First-principles data

compound  space group  system  theory  remark  result  lab value
Sn3S4Te2  P3m1  +2% biaxial strain in the (0001) plane, other dimensions held  HSE06+D3(BJ)  -  near-Fermi-level density of states (DOS, window half-width ≈ 0.2 eV) 0.098 states/eV per atom  -
Ta2C  I4/mcm  -  DFT-r2SCAN  -  near-Fermi-level density of states (DOS, window half-width ≈ 0.2 eV) 0.437 states/eV per atom  -
B2 CoFe  -  -  PBEsol+SOC  -  near-Fermi-level density of states (DOS, window half-width ≈ 0.2 eV) 0.840 states/eV per atom; maximum site-projected spin moment 2.690 μ_B; largest single-atom μ_orb (magnitude) 0.065 μ_B  ordered moment 2.9 μB (for Fe)
In2S  C2/m  -  r²SCAN-L  doubtful  near-Fermi-level density of states (DOS, window half-width ≈ 0.2 eV) 0.216 states/eV per atom  -
TiVN2  R-3m  -2.25% biaxial strain in the (0001) plane  WC  -  near-Fermi-level density of states (DOS, window half-width ≈ 0.2 eV) 0.603 states/eV per atom  -
VRu3  Imm2  -  TPSS  -  near-Fermi-level density of states (DOS, window half-width ≈ 0.2 eV) 0.809 states/eV per atom; mean Fermi velocity ⟨vF⟩ 4.016 10⁵ m/s  -
gupeiite (Fe3Si)  -  uniaxially strained by -1.2% along [001]  DFT (LDA)  -  near-Fermi-level density of states (DOS, window half-width ≈ 0.2 eV) 1.108 states/eV per atom; mean Fermi velocity ⟨vF⟩ 1.626 10⁵ m/s; electron spin polarization in an energy window around EF 40.26 %; maximum site-projected spin moment 2.322 μ_B  unstrained Fe3Si (Fm-3m): ordered moment 1.2 μB (for Fe)
CoPt2Ni5  I4/mmm  uniaxially strained by -0.75% along [001]  OFR2  -  near-Fermi-level density of states (DOS, window half-width ≈ 0.2 eV) 1.118 states/eV per atom; electron spin polarization in an energy window around EF -64.49 %; maximum site-projected spin moment 1.953 μ_B  -
LaCu2Ga2  P4/nmm  on the lattice of LaRh2Ga2  DFT-HSE06  -  near-Fermi-level density of states (DOS, window half-width ≈ 0.2 eV) 0.511 states/eV per atom  -
TaW2S2Se4  P3m1  external pressure of 2 GPa  HSE06+D3(BJ)  -  near-Fermi-level density of states (DOS, window half-width ≈ 0.2 eV) 0.225 states/eV per atom  -
MnNiZn6  Fm-3m  -  DFT-r2SCAN  not the ground state  near-Fermi-level density of states (DOS, window half-width ≈ 0.2 eV) 0.461 states/eV per atom; electron spin polarization in an energy window around EF -18.86 %; maximum site-projected spin moment 3.216 μ_B  -
Nb4FeCu3  P4/mmm  -  DFT (LDA)  -  near-Fermi-level density of states (DOS, window half-width ≈ 0.2 eV) 1.056 states/eV per atom  -
Y2CoPt3Si4  P-4m2  -  DFT-r2SCAN  -  near-Fermi-level density of states (DOS, window half-width ≈ 0.2 eV) 0.384 states/eV per atom; electron spin polarization in an energy window around EF 10.99 %; G_Hill 64.04 GPa; VRH Young's modulus 169.6 GPa; single-crystal elastic constant C11 244.5 GPa; single-crystal elastic constant C12 90.68 GPa  -
HfTiSi  P4/nmm  -  DFT-PBEsol  -  near-Fermi-level density of states (DOS, window half-width ≈ 0.2 eV) 0.798 states/eV per atom  -
Ba2ZnMg  Imm2  -  DFT-PBEsol  -  near-Fermi-level density of states (DOS, window half-width ≈ 0.2 eV) 1.009 states/eV per atom; mean Fermi velocity ⟨vF⟩ 3.268 10⁵ m/s  -
Mg2Y3Tl  P-3m1  -  WC  -  near-Fermi-level density of states (DOS, window half-width ≈ 0.2 eV) 0.945 states/eV per atom; G_Hill 27.66 GPa; VRH Young's modulus 70.60 GPa; single-crystal elastic constant C11 107.3 GPa; single-crystal elastic constant C12 33.45 GPa; single-crystal elastic constant C13 18.42 GPa  -